1. KNa2As in R3m: PET-MAD-S 1.6 (machine-learned potential) single-crystal elastic constant C44 4.85 GPa, Hill-averaged Poisson ratio 0.228, speed of sound (longitudinal, polycrystalline) 3.749 km s⁻¹, isotropic aggregate V$_{S}$ 2.225 km s⁻¹, Θ$_{D}$ (elastic) 230.3 K
2. strontium orthosilicate (Sr$_{2}$SiO$_{4}$) in I4/mmm: rMS-RPBEl average electron effective mass 0.39 m0
3. SrAlGaSe4 in Ama2: DFT-HSE06 average electron effective mass 0.42 m0
4. Cl1 Cs1 H1 Rb1 in R3m, +0.8% biaxial strain in the (0001) plane: DFT-PBEsol volume per atom 33.7 Å³ per atom
5. Mg4 Rb1 Sb3 in P4/mmm, at 2 GPa: BLYP (remark: without LO-TO splitting) highest-frequency Γ mode without LO–TO splitting 275 cm⁻¹
6. Cu2 K1 Rb1 Se2 in P$\bar{3}$m1: DFT-r2SCAN softest optical mode frequency at q = 0 (negative if unstable) 54.72 cm⁻¹, isotropic average of the lattice thermal conductivity tensor at 300 K 2.412 W/(m K), basal-plane (⊥ c) lattice thermal conductivity at T = 300 K 3.010 W/(m K), phonon thermal conductivity along the c-axis at 300 K 1.215 W/(m K), average lattice thermal conductivity of the isotopically pure crystal at 300 K 2.438 W/(m K)
7. Pd1 Zn7 in Fm$\bar{3}$m: optB86b-vdW density of states N(E) averaged over approximately E$_{F}$ ± 0.2 eV 0.265 states/eV per atom
8. RbGaAsH in P3m1: PET-OMat-S (machine-learned potential) (remark: without LO-TO splitting) highest-frequency Γ mode without LO–TO splitting 1512 cm⁻¹
9. K1 Lu1 O2 in R$\bar{3}$m: optB88-vdW calculated band gap E$_{g}$ 3.73 eV
10. In1 O3 Si1 in P$\bar{3}$1m: r2SCAN+D3(BJ)-ATM average ε$_{∞}$ 3.466, polarization-averaged long-wavelength refractive index 1.862, Δn (n$_{e}$ − n$_{o}$) 0.025
11. Rb2AcBiS4 in P2/m: MACE-MPA-0 (machine-learned potential) compression modulus 35 GPa
12. Ba1 Co1 P2 Pt1 in I$\bar{4}$m2: r2SCAN+rVV10 magnetic moment 0.31 μ_B/atom
13. CuAu-ordered CuInS2 in P-4m2: DFT-r2SCAN average electron effective mass 0.08 m0 [experiment: CuInS2 (I-42d): electron mass = 0.16 m_e]
14. Cd2 Mg1 O6 Zn3 in P3m1: MN15-L average electron effective mass 0.14 m0
15. Pt1 Ta1 in P4/mmm: MS2 density of states N(E) averaged over approximately E$_{F}$ ± 0.2 eV 0.535 states/eV per atom, ⟨v$_{F}$⟩ 6.382 10⁵ m/s
16. Bi1 F6 Hg1 Na1 in P3: DFT-PBEsol average electron effective mass 2.46 m0